DFT results

Within HSE06, a 2D sheet of BePS3 is found to have an ionization energy of 6.66 eV. ordered Sc0.6In0.2Al0.2N [#160] (+3% biaxial strain in the (0001) plane, other dimensions held) was studied in PBEsol, where its electron band mass equals 0.40 mₑ. zinc-blende SiGe [F-43m] (+0.75% biaxial strain in the (001) plane) was studied in PBE, where its total energy per atom referenced to zero strain equals 1.105 meV atom⁻¹ and its ⟨σ∥⟩ (tension positive) equals 1.058 GPa. PtCoHf2Si4 [#6] (+4.5% biaxial strain in the (001) plane) was studied in MACE-MPA-0 (machine-learned potential) (remark: doubtful: it relaxed to a cell whose proportions differ from the given one's by over 8%), where its total energy per atom referenced to zero strain equals 28.88 meV atom⁻¹ and its ⟨σ∥⟩ (tension positive) equals 5.726 GPa. Within PBE, ScAlSi2O7 [C2] (+0.75% biaxial strain in the (100) plane) (remark: doubtful) is found to have a hole effective mass mh* harmonically averaged over directions of 2.529 mₑ. Zn3S2Se [I-4m2] was studied in r2SCAN, where its V/N equals 20.6 Å3/atom. Within PBE, CdAu3 [#221] (at 12 GPa) (remark: doubtful) is found to have a mean carrier speed at the Fermi energy of 11.19 10⁵ m/s. Within PBEsol, stishovite (silica) [#136] is found to have a heat of formation of -2.73 eV/atom. Experiment gives it a formation enthalpy of -874.4 kJ/mol (stishovite, 298 K). ScInGa2Al2N6 [Cm] was studied in PBEsol, where its V/N equals 12.2 Å3/atom. Within r2SCAN, iridium is found to have a V/N of 14.3 Å3/atom. As measured, it has a volume of 14.15 Å³/atom (diffraction). Within PET-MAD-S 1.6 (machine-learned potential), GaAlPSb [Cm] is found to have a wavenumber of the lowest-lying optical phonon at the Brillouin zone centre (negative if imaginary) of 53.51 1/cm. ordered ZnS0.5Se0.5 [#115] was studied in PBEsol, where its V/N equals 20.8 Å3/atom. 1T-HfSe2 [P-3m1] was studied in PBE+D3(BJ) (remark: without LO-TO splitting), where its highest-frequency Γ mode without LO–TO splitting equals 219 1/cm. Within Stillinger-Weber (force field), ordered CdS0.5Te0.5 [#156] (-1% uniaxial strain along [11-20]) is found to have a V/N of 29.0 Å3/atom. Within revPBE, ordered PbHf0.5Zr0.5O3 [#123] (remark: doubtful: it includes the strain energy of another functional's geometry) is found to have a heat of formation of -2.42 eV/atom. L10 NiPt [P4/mmm] was studied in r2SCAN, where its mean density of states in a window of roughly ±0.2 eV centred on EF equals 1.023 states/eV per atom, its mean carrier speed at the Fermi energy equals 4.163 10⁵ m/s, its electron spin polarization in an energy window around EF equals -63.34 % and its largest on-site spin moment equals 0.963 μ_B. Experimentally, Ni0.5Pt0.5 (alloy, Fm-3m) has an ordered moment of 0.28 μB (for Ni, magnetic diffuse neutron scattering). Within PBE, Rh3Cu3In2 [R-3m] is found to have a density of 9.988 g/cm³, an avg. NN distance rNN of 2.658 angstrom, an a-axis lattice constant of 4.435 angstrom, a c of 21.34 angstrom and a mean distance between the indium site and the 14 closest atoms of 2.879 angstrom. Within PBE+D4, cubic aluminum phosphide is found to have an electron band mass of 0.32 mₑ. Pd2HoCa [#225] (+3% biaxial strain in the (001) plane) was studied in PET-OMat-S (machine-learned potential) (remark: not the ground state), where its total energy per atom referenced to zero strain equals 13.59 meV atom⁻¹ and its ⟨σ∥⟩ (tension positive) equals 3.321 GPa. Ru2RhPt [P3m1] was studied in SevenNet-0 (machine-learned potential) (remark: without LO-TO splitting), where its highest-frequency Γ mode without LO–TO splitting equals 238 1/cm. Within r2SCAN, ordered HfSn0.5Si0.5O4 [#119] (remark: doubtful: it includes the strain energy of another functional's geometry) is found to have a heat of formation of -3.05 eV/atom. Within PBE, fluorite-type Sn2Pt is found to have a mean density of states in a window of roughly ±0.2 eV centred on EF of 0.362 states/eV per atom. orthorhombic barium chloride (+0.75% biaxial strain in the (100) plane) was studied in PBEsol, where its ε(0) equals 10.4. Experiment gives unstrained BaCl2 (Pnma) a static permittivity of 9.81 (298 K). Within PBEsol, Ti4MgCoO8 [#216] is found to have an electron spin polarization in an energy window around EF of -30.37 %.